When Mn2CoSn [F-43m, cubic] (at a pressure of 10 GPa) is calculated with r2SCAN meta-GGA, the a is 6.066 angstrom, the mass density is 8.556 g/cm^3, the ⟨dNN⟩ is 2.627 angstrom, the shortest bond length from Sn to its first coordination sphere is 2.627 angstrom, the maximum first-shell bond length around tin is 2.627 angstrom and the relative change in volume ΔV/V0 is -6.689 %. When Mn2CoSn (F-43m) at ambient pressure is measured, a = 6.059 Å (polycrystal, powder XRD).
When tetragonal hafnium oxide is calculated with HSE06 hybrid DFT, the a is 3.556 angstrom, the c is 5.152 angstrom, the mass density is 10.73 g/cm^3, the ⟨dNN⟩ is 2.053 angstrom, the shortest bond length from O to its first coordination sphere is 2.053 angstrom and the maximum first-shell bond length around oxygen is 2.576 angstrom. As measured, HfO2 (tetragonal, P42/nmc) has a density of 10 g/cm³.
We ran r2SCAN meta-GGA on Ti3Pd5 [P4/mmm, tetragonal] and found that its a is 3.275 angstrom, its c is 11.45 angstrom, its mass density is 9.135 g/cm^3, its ⟨dNN⟩ is 2.659 angstrom, its shortest bond length from Pd to its first coordination sphere is 2.608 angstrom and its maximum first-shell bond length around palladium is 3.275 angstrom. In the lab, Ti3Pd5 (P4/mmm) shows a = 3.263, c = 11.436 Å (tetragonal tP8).
We ran r2SCAN meta-GGA on LiNbIrAl [F-43m] and found that its a is 6.138 angstrom, its mass density is 9.164 g/cm^3 and its ⟨dNN⟩ is 2.658 angstrom.
We ran r2SCAN meta-GGA on Sn2Sb2Te3S2 [Cm, monoclinic] and found that its a is 13.70 angstrom, its lattice constant b is 6.012 angstrom, its c is 9.638 angstrom, its mass density is 5.376 g/cm^3, its ⟨dNN⟩ is 2.754 angstrom and its cell angle beta (conventional cell) is 133.7 degrees.
When ordered GeSe0.25Te0.75 [Pmc2_1, orthorhombic] (under biaxial strain of -1.5% in the (001) plane) is calculated with r²SCAN+rVV10, the a is 8.127 angstrom, the lattice constant b is 4.185 angstrom, the c is 11.99 angstrom, the mass density is 6.127 g/cm^3, the ⟨dNN⟩ is 2.695 angstrom and the shortest bond length from Se to its first coordination sphere is 2.560 angstrom.
When alpha-molybdenum ditelluride (under biaxial strain of +1.5% in the (11-20) plane) is calculated with r²SCAN+rVV10, the a is 3.578 angstrom, the c is 14.39 angstrom, the mass density is 7.380 g/cm^3, the ⟨dNN⟩ is 2.722 angstrom, the shortest bond length from Mo to its first coordination sphere is 2.722 angstrom and the maximum first-shell bond length around molybdenum is 2.735 angstrom. Measurements on unstrained MoTe2 (2H, P63/mmc) find a = 3.519, c = 13.964 Å (slightly Te-deficient, MoTe2-x with x 0.01-0.1). Measurements on unstrained MoTe2 (hexagonal, P63/mmc) find a density of 7.7 g/cm³ (298 K).
We ran r2SCAN meta-GGA on Sn3Si2GeN8 [Cm] (at 5 GPa) and found that its a is 10.30 angstrom, its lattice constant b is 6.015 angstrom, its c is 5.946 angstrom, its mass density is 6.585 g/cm^3, its ⟨dNN⟩ is 1.899 angstrom and its shortest bond length from Ge to its first coordination sphere is 1.913 angstrom.
We ran DFT (PBEsol) on FeRh4AuGa2 [P4/mmm] and found that its a is 4.057 angstrom, its c is 6.725 angstrom, its mass density is 12.06 g/cm^3, its ⟨dNN⟩ is 2.597 angstrom, its shortest bond length from Au to its first coordination sphere is 2.716 angstrom and its maximum first-shell bond length around gold is 2.868 angstrom.
When LaCoSn6 [P4/mmm, tetragonal] is calculated with r2SCAN meta-GGA, the a is 4.461 angstrom, the c is 10.57 angstrom, the mass density is 7.183 g/cm^3, the ⟨dNN⟩ is 2.877 angstrom, the shortest bond length from Sn to its first coordination sphere is 2.707 angstrom and the maximum first-shell bond length around tin is 3.491 angstrom.
When BaZrPd2Sb2 [P-3m1, trigonal] is calculated with r2SCAN meta-GGA, the a is 4.582 angstrom, the c is 8.235 angstrom, the mass density is 7.597 g/cm^3 and the ⟨dNN⟩ is 2.884 angstrom.
When zirconium silicon sulfide [P4/nmm, tetragonal] (under biaxial strain of -1% in the (110) plane) is calculated with r2SCAN meta-GGA, the a is 3.546 angstrom, the c is 8.025 angstrom, the mass density is 4.982 g/cm^3, the ⟨dNN⟩ is 2.587 angstrom, the shortest bond length from Si to its first coordination sphere is 2.489 angstrom and the maximum first-shell bond length around silicon is 2.800 angstrom. When unstrained ZrSiS (tetragonal layered, P4/nmm) is measured, a = 3.544, c = 8.055 Å (powder XRD). When unstrained ZrSiS (tetragonal, P4/nmm) is measured, the density is 4.96 g/cm³ (calculated from X-ray cell).
We ran r²SCAN+D3(BJ) on C4H3BrN2 [P21/c] and found that its a is 6.089 angstrom, its lattice constant b is 12.61 angstrom, its c is 7.144 angstrom, its mass density is 2.167 g/cm^3, its ⟨dNN⟩ is 1.245 angstrom and its cell angle beta (conventional cell) is 117.4 degrees. Experimentally, it has a = 6.137 Å (single crystal, 193 K, single-crystal X-ray diffraction, on the paper's own axes).
When β-magnesium pyrovanadate (+0.5% strain applied along the [010] axis) is calculated with HSE06 hybrid DFT, the a is 4.905 angstrom, the lattice constant b is 5.454 angstrom, the c is 10.66 angstrom, the mass density is 3.251 g/cm^3, the ⟨dNN⟩ is 1.745 angstrom and the shortest bond length from V to its first coordination sphere is 1.615 angstrom. Measurements on Mg2V2O7 (triclinic, P-1) find a = 4.93, b = 5.42, c = 10.679 Å (powder XRD, on the paper's own axes). Measurements on unstrained Mg2V2O7 (triclinic, P-1) find a density of 3.1 g/cm³ (observed density).
When C19H14F6N2 [P-1, triclinic] (at a pressure of 0.5 GPa) is calculated with HSE06+D3, the a is 8.997 angstrom, the lattice constant b is 8.884 angstrom, the c is 11.24 angstrom, the mass density is 1.595 g/cm^3, the ⟨dNN⟩ is 1.188 angstrom and the shortest bond length from C to its first coordination sphere is 1.076 angstrom. As measured, C19H14F6N2 (P-1) has a = 8.858, b = 9.351, c = 11.404 Å (single crystal, 90 K, single-crystal X-ray diffraction, on the paper's own axes).
We ran DFT (PBEsol) on FeNi2Ga [P4/mmm, tetragonal] (at a pressure of 5 GPa) and found that its a is 3.541 angstrom, its c is 3.515 angstrom, its mass density is 9.153 g/cm^3, its ⟨dNN⟩ is 2.495 angstrom, its shortest bond length from Ga to its first coordination sphere is 2.495 angstrom and its maximum first-shell bond length around gallium is 2.504 angstrom.